First-principles data

| Formula | Space group | System | lab value | Method | Result |
|---|---|---|---|---|---|
| titanium dioxide | Fd-3m | - | TiO2 (phase not stated): band gap = 3.2 eV | DFT-HSE06 | theoretical electronic band gap 5.00 eV |
| Re2BC | P-6m2 | - | - | DFT-r2SCAN | incompressibility 402 GPa |
| Mn4CrO8 | C2/m | - | - | r²SCAN+U | E_form -1.98 eV/atom |
| LaUPt2 | Pmmn | - | - | DFT-r2SCAN | theoretical electronic band gap 0.00 eV |
| PbSb2Te4 | R-3m | - | - | r²SCAN+rVV10 | net magnetization 0.00 μB per atom |
| indium molybdate | R-3c | - | - | r²SCAN+rVV10 | CB to CB+1 separation ΔE at the CBM k-point 0.05 eV; minimum splitting between the top two valence bands near the VBM 0.00 eV; effective hole mass m_h* along the direction of smallest mass 6.85 m₀; highest hole effective mass in any crystal direction 9.45 m₀; abs(E_v↑ − E_v↓) 0.00 eV; energy separation to the next band at the valence band maximum 0.07 eV |
| CoGaAl2(111) surface | P4_2/mnm | nonmagnetic calculation | - | r²SCAN+rVV10 | work function Φ 4.50 eV |
| Ag3Ga4Se8 | P-4 | - | - | r²SCAN+rVV10 | crystal density 5.52 g/cm^3; energy relative to competing phases 37 meV/atom; cohesive energy (E_coh) 3.37 eV/atom; density of states at the Fermi energy 0.52 per eV per atom |
| indium(I) tetrafluoroborate(210) surface | Pnma | - | - | DFT-r2SCAN | γ_surf 0.10 J/m^2 |
| Sc2ZrGe5Te | Pmmn | - | - | DFT-r2SCAN | net magnetization 0.00 μB per atom |
| Zr3Hg2N2 | R-3m | - | - | DFT-r2SCAN | V/N 16.3 Å³/atom |
| Ba5Nb5O14 | P2/m | - | - | DFT-r2SCAN | net magnetization 0.00 μB per atom |
| Lu7YInAl7O24 | P-1 | - | - | PBE0 | crystal density 8.01 g/cm^3; energy relative to competing phases 71 meV/atom |
| Y2Sc2O4(OH)2Se | R-3m | - | - | vdW-DF-cx | V/N 12.5 Å³/atom |
| Ta22TlGa5SnC16 | R3m | - | - | DFT-r2SCAN | V/N 13.2 Å³/atom |
| Nd3Cu3Sb4 | I-43d | - | - | r²SCANh | E_form -0.95 eV/atom |
| Li2ScZrPd2 | P4mm | - | - | DFT-r2SCAN | V/N 17.7 Å³/atom |
| beryllium sulfide | Cc | - | BeS (sphalerite, F-43m): formation enthalpy = -56.1 kcal/mol, or -1.22 eV/atom (powder) | DFT-r2SCAN | E_form -1.15 eV/atom |
| InAs | P42/mnm | - | InAs (phase not stated): band gap = 0.36 eV (direct, approximate value) | DFT-HSE06 | theoretical electronic band gap 0.48 eV |
| Pt6Pb2Si | P-62m | - | - | DFT-r2SCAN | V/N 17.6 Å³/atom |
| CaHf8Zr12Nb6N27 | Fm-3m | - | - | DFT-PBEsol | E_form -1.74 eV/atom |
| HfZrBeGe3Se | P4/nmm | - | - | DFT-r2SCAN | incompressibility 118 GPa |
| Ag4HgGe2S7 | Cc | - | - | r²SCAN+rVV10 | E_f(V_S) at the surface 0.68 eV |
| CrVO4-type indium phosphate | - | - | - | derived from a search for surface states (r²SCAN) | semi-local surface gap normalised to the bulk value, E_g,surf/E_g,bulk 94 % |
| Tl2OsO5 | P21/c | - | - | DFT-r2SCAN | V/N 17.4 Å³/atom |
| BaBiO2(IO3) | Cmc21 | - | - | the study of doping limits (r²SCAN, against HSE06's band edges) | n-type doping limit below the conduction band minimum 1.43 eV |
| CdB4O7 | Pmn21 | - | CdB4O7 (Pbca): volume = 10.55 Å³/atom (diffraction) | DFT-r2SCAN | V/N 8.1 Å³/atom |
| OsSi23O48 | C2/m | - | - | r²SCAN0 | theoretical electronic band gap 4.00 eV |
| pyrochlore lanthanum dititanate | Fd-3m | - | La2Ti2O7 (P21): volume = 12.65 Å³/atom (diffraction) | r²SCAN+U | V/N 12.9 Å³/atom |
| Ta2BN(010) surface | Cmcm | - | - | DFT-r2SCAN | work function Φ 2.73 eV |
| CsRbSn2O3(10-17) surface | R-3m | - | - | DFT-r2SCAN | γ_surf 0.39 J/m^2 |
| HgZn6BeTe8 | P-42m | - | - | DFT-r2SCAN | effective static dielectric constant seen by a point charge 11.4 |